[PBEsol] SnSr4Se5 in R-3m (remark: without LO-TO splitting): highest zone-center phonon frequency = 193 cm-1
[PBEsol] Mg4NiGa in I422: density of states within about 0.2 eV of the Fermi level = 0.386 states/eV per atom, shear modulus (Hill average) = 26.74 GPa, Young's modulus (Hill average) = 70.04 GPa, elastic constant C11 = 77.48 GPa, elastic constant C12 = 58.65 GPa, elastic constant C13 = 42.96 GPa
[EAM (force field)] Mo9TiTa2 in Immm: transverse speed of sound in a polycrystal = 3.112 km/s, elastic Debye temperature = 410.4 K
[r²SCAN] ordered In0.2Ga0.8Sb in Imm2: lowest optical phonon at the zone centre (negative if imaginary) = 42.61 cm⁻¹, mean lattice thermal conductivity at 300 K = 16.02 W/(m K), mean lattice thermal conductivity at 300 K with a single isotope of each element = 16.21 W/(m K); vs expt.: In0.2Ga0.8Sb (alloy, F-43m): thermal conductivity = 0.068 W/(cm K) (polycrystal, 300 K)
[r²SCAN] Cu6AuGe in P-6m2: density = 10.61 g/cm³, mean distance to the nearest neighbour = 2.579 Å, lattice constant a = 5.249 Å, lattice constant c = 4.270 Å, mean distance from the Au site to its 12 nearest neighbours = 2.637 Å
[optB88-vdW] RuPt2 in P-3m1: calculated band gap = 0.00 eV
[PBEsol] GaRu3NbTi in Amm2, under uniaxial strain of +3% in the [001] direction: density of states within about 0.2 eV of the Fermi level = 0.206 states/eV per atom, energy relative to the unstrained cell = 10.53 meV/atom, uniaxial stress, positive in tension = 7.826 GPa
[r²SCAN] Ga2W in Cmcm: formation energy = 0.05 eV/atom
[PBEsol] PbSnRh4Fe2 in Cmmm: volume = 14.9 Å³/atom
[revPBE0] 15R-ZnS in R3m: calculated smallest direct gap = 4.235 eV; vs expt.: ZnS (β, F-43m): band gap = 3.54 eV (300 K)
[LDA] FeRbSe2 in C2/c, (010) in-plane biaxial strain of +0.8%: largest spin moment on one atom = 2.911 μB; vs expt.: unstrained FeRbSe2 (C2/c): ordered moment = 2.66 μB (for Fe, moment perpendicular to chain)
[mBEEF] Sr3Na3P2Sb in P-62m: hole mass (harmonic mean over directions) = 0.470 m_e
[PBEsol] MgBaTe2 in Cm: mean electronic relative permittivity = 7.789, long-wavelength refractive index (mean over directions) = 2.791
[PBEsol] Y6MoO12 in R-3, +3% shear strain between [11-20] and [1-100] (remark: without LO-TO splitting): highest zone-center phonon frequency = 749 cm-1
[PBEsol] Ga2ZnO4 spinel, P = 1.5 GPa: lowest optical phonon at the zone centre (negative if imaginary) = 127.1 cm⁻¹, mean lattice thermal conductivity at 300 K = 24.46 W/(m K), mean lattice thermal conductivity at 300 K with a single isotope of each element = 24.85 W/(m K); vs expt.: Ga2ZnO4 (Fd-3m) at ambient pressure: thermal conductivity = 22.1 W/(m K) (single crystal, 295 K, laser flash diffusivity)
[rVV10] ordered Cd0.5Zn0.5I1.5Br0.5 in P1: lowest optical phonon at the zone centre (negative if imaginary) = 25.64 cm⁻¹
[PBEsol] Ru5TaSi4 in P4/mmm, P = 8 GPa: density of states within about 0.2 eV of the Fermi level = 0.348 states/eV per atom
[PET-OMat-S (machine-learned potential)] MgScCoNi3 in R3m: bulk modulus = 130 GPa
[r²SCAN] ordered Sc0.5Al0.5N in R3m, P = 3 GPa: calculated band gap = 3.43 eV
[r²SCAN] AlCuPt2 in P4/mmm: formation energy = -0.75 eV/atom
[PBEsol] Ag2Pt3Ba in P6/mmm: formation energy = -0.38 eV/atom
[HISS] BiGa3SeTe5 in Cm, at the lattice parameters of BiSb3SeTe5: calculated band gap = 0.44 eV
[EAM (force field)] FeTa3 in P4/mmm (remark: doubtful: it relaxed to a cell whose proportions differ from the given one's by over 8%): lowest optical phonon at the zone centre (negative if imaginary) = 98.32 cm⁻¹
[LDA] Mo3V2Nb in C2/m: volume = 14.6 Å³/atom
[HSE06] TiHf2Al in P4/mmm (remark: without LO-TO splitting): highest zone-center phonon frequency = 277 cm-1
[PBEsol] Ge2Nb2O7 in C2/m: lowest optical phonon at the zone centre (negative if imaginary) = -115.2 cm⁻¹, mean electronic relative permittivity = 7.077, long-wavelength refractive index (mean over directions) = 2.660
[PBEsol] Al5RuNbTi in P4/mmm: formation energy = -0.34 eV/atom
[PBEsol] MoTa2Ti in P4/mmm: bulk modulus = 186 GPa
[LDA] WAg2Se4 in I-42m: volume = 24.7 Å³/atom
[r²SCAN] GaPt2Y3 in P4/mmm: lowest optical phonon at the zone centre (negative if imaginary) = 46.36 cm⁻¹
[HSE06] AuNaS3 in C2/c: volume = 26.3 Å³/atom
[TM] VTi7C4 in R3m: volume = 12.9 Å³/atom